{"formula": "Cs₂PdC₂", "sg": "No. 164", "case": "at 0.5 GPa", "xc": "PET-OMat-S (machine-learned potential)", "remark": "without LO-TO splitting", "maximum zone-center phonon frequency (no LO-TO splitting) [cm⁻¹]": 1833, "measured": "Cs2PdC2 (P-3m1) at ambient pressure: highest zone-centre phonon = 1841 cm⁻¹ (powder, Raman)"}